First-principles data

## SrBaMgPAs (space group Cmc21)
DFT-PBEsol results
V/N: 28.7 A^3/atom

## ScZrRuPt (space group F-43m), -1% biaxial strain in the (001) plane
PET-OMat-S (machine-learned potential) results
V/N: 17.7 A^3/atom

## Li3SO4F (space group P-43m)
TPSS results
V/N: 10.3 A^3/atom

## ScInOSe2 (space group P4/nmm)
MS1 results
V/N: 21.2 A^3/atom

## TiRhCu2Al8 (space group P422)
DFT (r2SCAN) results
V/N: 15.5 A^3/atom

## HfPdCuSn (space group F-43m)
BLYP results
V/N: 18.4 A^3/atom

## CaRu2O6 (space group P-31m)
DFT (r2SCAN) results
V/N: 12.5 A^3/atom

## InGaBi2S2 (space group Cm)
DFT (LDA) results
V/N: 26.9 A^3/atom

## TeS2 (space group C2), +3.6% biaxial strain in the (100) plane
r2SCAN+D3(BJ) results
V/N: 27.5 A^3/atom

## stannite Cu2ZnGeSe4 (space group I-42m), -1% biaxial strain in the (001) plane
DFT (LDA) results
V/N: 20.6 A^3/atom
measured: unstrained Cu2ZnGeSe4 (I-42m): volume = 21.73 Å³/atom (diffraction)

## AlBN2 (space group P-4m2), at 10 GPa
LAK results
V/N: 7.9 A^3/atom

## Ca4GeSe5 (space group I4)
hybrid DFT (HSE06) results
V/N: 25.8 A^3/atom

## LaHgHfP3 (space group P21/m)
MACE-MPA-0 (machine-learned potential) results
V/N: 21.6 A^3/atom

## AsCl2Br (space group P1)
rVV10 results
V/N: 30.2 A^3/atom

## KNaLi2Be4Sb2P2 (space group Cm)
DFT-PBEsol results
V/N: 18.2 A^3/atom

## AlBP2 (space group R3m), at 8 GPa
WC results
V/N: 14.9 A^3/atom

## ZrTaHf2 (space group Fm-3m)
DFT-PBEsol results
V/N: 20.3 A^3/atom

## FeAsSe (space group P21/c)
PBEsol+U results
V/N: 15.3 A^3/atom

## rhombohedral Bi2Te3 (space group R-3m), -3.6% uniaxial strain along [1-100]
DFT (LDA) results
V/N: 32.5 A^3/atom
measured: unstrained Bi2Te3 (R-3m): volume = 33.87 Å³/atom (diffraction)

## Pt2CuGa (space group P4/mmm)
AM05 results
V/N: 13.7 A^3/atom

## B20 RuSi, -1% uniaxial strain along [110]
DFT (r2SCAN) results
V/N: 13.0 A^3/atom

## InGa2Al2N5 (space group Cm)
PET-OMat-S (machine-learned potential) results
V/N: 12.0 A^3/atom

## TiNi2 (space group Fd-3m)
PET-OMat-S (machine-learned potential) results
V/N: 12.5 A^3/atom

## K6Au2SeS3 (space group R3)
DFT-PBEsol results
V/N: 31.7 A^3/atom

## LaLuCo2Si2 (space group Imma), -2.4% uniaxial strain along [100]
DFT (r2SCAN) results
V/N: 18.3 A^3/atom

## Ag2ZnCd (space group I-4m2)
MACE-MPA-0 (machine-learned potential) results
V/N: 17.9 A^3/atom

## Cs2KRbAu2P2 (space group Pm), at 8 GPa
HISS+SOC results
V/N: 26.0 A^3/atom

## SrLa2SnO6 (space group R-3), -4.5% uniaxial strain along [11-20]
DFT-PBEsol results
V/N: 15.2 A^3/atom

## HfVSe2Te2 (space group P-3m1)
DFT (LDA) results
V/N: 22.6 A^3/atom

## zinc-blende ZnSe (space group F-43m), +2.25% uniaxial strain along [110]
Stillinger-Weber (force field) results
V/N: 23.0 A^3/atom
measured: unstrained ZnSe (F-43m): volume = 22.55 Å³/atom (diffraction)

## Y2Ni4Si2AsP (space group Amm2)
PET-OMat-S (machine-learned potential) results
V/N: 15.0 A^3/atom

## Cu2SnCl6 (space group R3), -3% biaxial strain in the (0001) plane
r2SCAN+D3(BJ)-ATM+SOC results
V/N: 22.1 A^3/atom